Computed values

Crystal, Space group, System, Theory, Remark, Result, expt.
LiCuAl2Se2S2, C2, -, PBEsol, -, formation energy -0.93 eV per atom, -
orthorhombic PbSnS₂, Amm2, -0.5% biaxial strain in the (001) plane, HSE06, -, mean electron effective mass 0.21 electron masses, -
tetragonal NbCo₄Al₃, I4/mmm, +1% biaxial strain in the (001) plane, r2SCAN, -, net magnetic moment 0.28 μB per atom, -
Cu7In, Fm-3m, -, PET-OMAD-S (machine-learned potential), -, shear modulus (Hill average) 47.10 GPa; Young's modulus (Hill average) 126.2 GPa; elastic constant C11 161.7 GPa; elastic constant C12 115.3 GPa; elastic constant C44 75.39 GPa; Poisson's ratio (Hill average) 0.339, -
tetragonal Fe₃CoMnNi, P4mm, -, PBEsol+SOC, -, net magnetic moment 1.79 μB per atom, -
tetragonal Sr₃Sc₂O₅Te, P4/mmm, -, PBEsol, -, hole mass (harmonic mean over directions) 0.632 m_e, -
monoclinic CsAlS₂, C2/c, -, r2SCAN, -, hole mass (harmonic mean over directions) 1.915 m_e; shear modulus (Hill average) 8.68 GPa; Young's modulus (Hill average) 22.35 GPa; Poisson's ratio (Hill average) 0.287; longitudinal speed of sound in a polycrystal 3.124 km/s, -
rhombohedral ZrTiPt₂Si₂, R3m, -, r2SCAN, -, hole mass (harmonic mean over directions) 0.580 m_e; shear modulus (Hill average) 72.59 GPa; Young's modulus (Hill average) 190.9 GPa; elastic constant C11 280.7 GPa; elastic constant C12 121.5 GPa, -
orthorhombic Ti₃Ru₂NiGa₂Al, Amm2, -, SevenNet-0 (machine-learned potential), without LO-TO splitting, highest zone-center phonon frequency 287 cm⁻¹, -
RbAuCl4, C2/c, -, LDA, doubtful: the result may have an error that comes from the set-up or the analysis, mean electron effective mass 7.32 electron masses, -
hexagonal MnB₂, P6/mmm, -, HSE06, -, density of states within about 0.4 eV of the Fermi level 0.066 states/eV per atom; largest spin moment on one atom 3.262 μB, "ordered moment = 2.6 μB (powder, for Mn, neutron diffraction)"
triclinic Cr₄Al₁₁, P-1, -, PBEsol, -, volume 14.4 Å³ per atom, -
triclinic C₉H₁₁ClN₂O, P-1, at 1.5 GPa, rVV10, -, theoretical smallest direct gap 2.509 eV, -
monoclinic K₂CdCl₄, C2/m, -, LDA, doubtful: it includes the strain energy of another functional's geometry, formation energy -1.77 eV per atom, -
tetragonal Co₅Ni₃, I-4m2, -, MACE-MPA-0 (machine-learned potential), -, volume 11.0 Å³ per atom, -
Fe7Pt, I4/mmm, -, EAM (force field), -, elastic constant C44 128.0 GPa; Poisson's ratio (Hill average) 0.311; longitudinal speed of sound in a polycrystal 5.536 km/s; transverse speed of sound in a polycrystal 2.901 km/s; elastic Debye temperature 427.3 K, -
tetragonal LiCuBi₂O₂S₂, P-4m2, -, HSE06+D3(BJ), -, onset of strong absorption (10 per μm) 3.019 eV; reflectance at 589 nm 27.43 %; refractive index at 589 nm 3.192; extinction coefficient at 589 nm 0.143; refractive index at 193 nm 2.607; extinction coefficient at 193 nm 1.880, -
YLuCd2P2O2, P2/m, -, PBEsol, -, hole mass (harmonic mean over directions) 0.398 m_e; median energy of the optical transitions 4.323 eV, -
orthorhombic YGa, Cmcm, -2% uniaxial strain along [100], BEEF-vdW, -, density of states within about 0.2 eV of the Fermi level 0.894 states/eV per atom; mean Fermi velocity 2.930 10⁵ m/s, -
monoclinic Ca₈CoNi₃, Pm, -, PBEsol, -, theoretical band gap 0.00 eV, -
tetragonal Au₂Cu₂O₃, I4₁/amd, -, PBEsol+U, -, spin polarisation near the Fermi level -24.34 %, -
monoclinic Zr₄C₂NO, P2/m, -, PBEsol, -, volume 12.3 Å³ per atom, -
tetragonal Ag₃Ni, P4/mmm, -, PBEsol, -, formation energy 0.14 eV per atom, -
orthorhombic ScBiO₄, Cmmm, -0.5% biaxial strain in the (010) plane, MACE-MPA-0 (machine-learned potential), -, "energy relative to the unstrained cell 0.773 meV/atom; mean in-plane stress, positive in tension -1.869 GPa", -
orthorhombic SrPd₂AsP₃, Imm2, +0.8% biaxial strain in the (010) plane, r2SCAN, -, lattice constant a 5.732 Å; lattice constant b 6.972 Å; lattice constant c 7.179 Å; density 5.421 g/cm³; mean distance to the nearest neighbour 2.416 Å; shortest distance from As to its first shell of neighbours 2.296 Å, -
cubic In₇Te, Fm-3m, -1.6% uniaxial strain along [111], r2SCAN, -, mean distance to the nearest neighbour 3.369 Å; shortest distance from Te to its first shell of neighbours 3.369 Å, -
BaLa2Hg4, Immm, -, r2SCAN, -, density of states within about 0.2 eV of the Fermi level 0.900 states/eV per atom, -
tetragonal BaLa₅O₈, I-4, -, r²SCAN+D4, -, theoretical band gap 0.00 eV, -
orthorhombic CdHgZn₃Se₅, Imm2, +2% biaxial strain in the (001) plane, PBEsol+D3, -, mean electron effective mass 0.06 electron masses, -
CaCoNi3O8, R-3m, -, CHGNet 0.3.0 (machine-learned potential), without LO-TO splitting, highest zone-center phonon frequency 588 cm⁻¹, -
Ti₅Al₂C₃ MAX phase, -, -1% uniaxial strain along [11-20], HISS, -, "density of states within about 0.2 eV of the Fermi level 0.214 states/eV per atom; energy relative to the unstrained cell 1.557 meV/atom; uniaxial stress, positive in tension -3.886 GPa", -
hexagonal RbScTe₂, P6₃/mmc, -, LDA, -, volume 31.7 Å³ per atom, -